## Ba2Ta15O32 (R-3)
hybrid DFT (HSE06) results
E_form: -2.86 eV atom⁻¹

## tetragonal YRh₃P (I4mm)
DFT-PBEsol results
E_form: -0.93 eV atom⁻¹

## monoclinic In₃Ga₅C₆ (Pm)
OFR2 results
remark: doubtful: it includes the strain energy of another functional's geometry
E_form: 0.65 eV atom⁻¹

## Zr2SO3I4 (P1)
r2SCAN+D3(BJ) results
E_form: -1.59 eV atom⁻¹

## Ta2MoCo9 (P-3m1)
MACE-MPA-0 (machine-learned potential) results
E_form: -0.16 eV atom⁻¹

## tetragonal CaMgGa₂Al (I4̄m2)
PET-OMat-S (machine-learned potential) results
E_form: -0.35 eV atom⁻¹

## monoclinic Ba₃Pd₂Ge₄ (C2/m)
MACE-MPA-0 (machine-learned potential) results
E_form: -0.66 eV atom⁻¹

## orthorhombic SrPb₄Se₄S (Immm)
BEEF-vdW results
E_form: -0.92 eV atom⁻¹

## monoclinic Ta₂W₃S₁₀ (Cm), two-dimensional (2D) nanosheet, 1 layer
DFT (r2SCAN) results
remark: doubtful: it includes the strain energy of another functional's geometry
E_form: -1.02 eV atom⁻¹

## cubic VMn₂Ga (Fm3̄m)
PET-OMat-S (machine-learned potential) results
E_form: -0.27 eV atom⁻¹

## KAuCl4 (P21/c)
hybrid DFT (HSE06) results
E_form: -1.00 eV atom⁻¹
experimental value: formation enthalpy -609 kJ/mol, or -1.052 eV/atom (isoperibol solution calorimetry)

## monoclinic NaAlSe₂ (C2/m)
optB88-vdW results
remark: doubtful: it includes the strain energy of another functional's geometry
E_form: -1.08 eV atom⁻¹

## cubic Cs₃CrF₆ (Fm3̄m)
DFT-PBEsol results
E_form: -2.79 eV atom⁻¹

## Ti4N4SO (Cm)
SevenNet-0 (machine-learned potential) results
E_form: -1.57 eV atom⁻¹

## tetragonal Hf₃In₄ (P4/mbm)
DFT (r2SCAN) results
E_form: -0.12 eV atom⁻¹

## TaNb2WC4 (R3m)
r2SCAN+SOC results
remark: doubtful: it includes the strain energy of another functional's geometry
E_form: -0.47 eV atom⁻¹

## NaCuBrI (P3m1)
DFT (r2SCAN) results
E_form: -1.01 eV atom⁻¹

## tetragonal Zr₂NbCN₂ (I4/mmm)
DFT-PBEsol results
E_form: -1.48 eV atom⁻¹

## monoclinic Zr₄C₂O (C2/m)
hybrid DFT (HSE06) results
remark: doubtful: it includes the strain energy of another functional's geometry
E_form: -1.41 eV atom⁻¹

## orthorhombic NbVO₅ (Pmn2₁)
r2SCAN+rVV10 results
E_form: -2.68 eV atom⁻¹

## orthorhombic calcium metaplumbate
r2SCAN+rVV10 results
E_form: -2.01 eV atom⁻¹

## hexagonal TaMo₃C₂N₂ (P6̄m2)
DFT (r2SCAN) results
E_form: -0.52 eV atom⁻¹

## monoclinic Au₂Ag₇PdSn₂ (Cm)
MS-PBEl results
remark: doubtful: it includes the strain energy of another functional's geometry
E_form: -0.08 eV atom⁻¹

## monoclinic Ta₂RuSi₂ (C2/m)
DFT-PBEsol results
E_form: -0.60 eV atom⁻¹

## hexagonal LaB₂C₆ (P6/mmm)
WC results
E_form: -0.22 eV atom⁻¹

## Sr6SSe3Te2 (C2/m)
SevenNet-0 (machine-learned potential) results
E_form: -1.96 eV atom⁻¹

## monoclinic Pt₁₀NiPd (Cm)
hybrid DFT (HSE06) results
remark: doubtful
E_form: -0.09 eV atom⁻¹

## cubic Sr₆ZrO₈ (Fm3̄m)
vdW-DF2 results
E_form: -3.33 eV atom⁻¹

## SnGeC3Si7 (Cm)
PET-OMat-S (machine-learned potential) results
E_form: 0.29 eV atom⁻¹

## Cs2K2Na4Te3Se (Pm)
DFT (LDA) results
remark: doubtful: it includes the strain energy of another functional's geometry
E_form: -1.12 eV atom⁻¹

## tetragonal RhNiCu₄ (P4/mmm)
mBEEF results
remark: doubtful: it includes the strain energy of another functional's geometry
E_form: 0.07 eV atom⁻¹

## Li2CdSiTe3Se (Cm)
hybrid DFT (HSE06) results
E_form: -0.71 eV atom⁻¹